First-principles data

| compound | symmetry | system | method | remark | result | expt. |
|---|---|---|---|---|---|---|
| MgAl2O4 (magnesium aluminum oxide) | Imma | - | HSE06@PBE | - | calculated direct band gap 6.584 eV | - |
| rocksalt niobium mononitride | - | - | PBE | without LO-TO splitting | ω_max(Γ) 372 1/cm | - |
| CoFeNi2 | P4mm | +2% uniaxial strain along [001], other dimensions held | PBE | - | mean nearest-neighbor separation 2.487 Å; shortest Ni–neighbor distance in the first coordination shell 2.486 Å; longest Ni bond length in the first coordination shell 2.543 Å | - |
| Ba2SnPbO6 | Fm-3m | +1.6% biaxial strain in the (110) plane, other dimensions held | CHGNet 0.3.0 (machine-learned potential) | - | elastic strain energy 6.033 meV/atom; mean in-plane stress σ_∥ (positive = tensile) 3.645 GPa | - |
| VMoCo2Si2 | P-4m2 | at 3 GPa | PBE | - | a 3.857 Å; c lattice constant 5.461 Å; density ρ 6.561 g/cm3; mean nearest-neighbor separation 2.359 Å; shortest V–neighbor distance in the first coordination shell 2.351 Å; longest V bond length in the first coordination shell 2.351 Å | - |
| ordered In0.5Ga0.5N | P3m1 | +3.6% shear strain between [0001] and [1-100] | PW91 | - | calculated direct band gap 0.365 eV | In0.5Ga0.5N (alloy, wurtzite, P63mc): band gap = 1.75 eV (film, 295 K, optical absorption) |
| LaYAl2O6 | I-42m | -4.5% uniaxial strain along [001], other dimensions held | r²SCAN | - | elastic strain energy 29.28 meV/atom; uniaxial normal stress (compression negative) -21.04 GPa | - |
| Li7Mn4RhO12 | C2 | - | rSCAN | - | net magnetization 0.58 μ_B/atom | - |